We ran r²SCAN-L on orthorhombic intermetallic Sr2Zn3 in Cmce, #64 (remark: doubtful: it includes the strain energy of another functional's geometry) and found that its enthalpy of formation is -0.2 eV atom⁻¹.

When Zn substituting for Ta (site 1 of 2) in BiTaO4 in P-1 (1 in 4) is calculated with r²SCAN+D3(BJ), the computed largest spacing between adjacent energy levels near the Fermi level is 1.867 eV and the computed energy gap between occupied and unoccupied states is 0.311 eV. Experiment gives undoped BiTaO4 (P-1) a band gap of 2.77 eV (powder, UV-visible diffuse reflectance).

We ran r²SCAN+D3(BJ)+SOC on F substituting for N (site 2 of 2) in hexagonal hafnium zinc nitride Hf4ZnN3 in P63/mmc, #194 (1 in 18) and found that its D(E) averaged from about 0.4 eV below to about 0.4 eV above EF is 0.324 states/eV per atom.

We ran PBEsol+D3(BJ) on tetragonal CsK3Na4Se2Te2 in I4mm, #107 and found that its effective mass of electrons is 0.23 m_0.

We ran HSE06 on Mo substituting for Al in vanadium aluminium carbide MAX phase in P63/mmc, #194 (1 in 8) and found that its D(E) averaged from about 0.4 eV below to about 0.4 eV above EF is 0.424 states/eV per atom.

We ran SevenNet-0 (machine-learned potential) on a (010)-oriented C54 titanium digermanide surface in Fddd, #70 (8.5 Å film) and found that its surface energy per unit area is 0.8 J/m2.

When tetragonal titanium silicide Ti3Si2 in P4/mbm, #127 is calculated with r²SCAN+rVV10, the D(E) averaged from about 0.4 eV below to about 0.4 eV above EF is 0.729 states/eV per atom.

We ran optB88-vdW on Pd substituting for Ta in rhombohedral barium lanthanum tantalum oxide Ba2LaTaO6 in R-3, #148 (1 in 4) and found that its computed largest spacing between adjacent energy levels near the Fermi level is 2.133 eV and its computed energy gap between occupied and unoccupied states is 0.000 eV.

We ran PBEsol on Zn2HfO4 in C2/m and found that its average volume per atom is 13 A^3/atom.

When monoclinic calcium yttrium scandium selenide CaYSc2Se4 in P2/m, #10 is calculated with r²SCAN+SOC, the D(E) averaged from about 0.4 eV below to about 0.4 eV above EF is 0.511 states/eV per atom.

We ran r²SCAN+SOC on Re substituting for Nb in cubic BaNbO3 (1 in 8) and found that its energy of substitution is 3.8 eV.

We ran optB88-vdW on tetragonal intermetallic MgLaZn2In in I-4m2, #119 and found that its D(E) averaged from about 0.4 eV below to about 0.4 eV above EF is 0.571 states/eV per atom.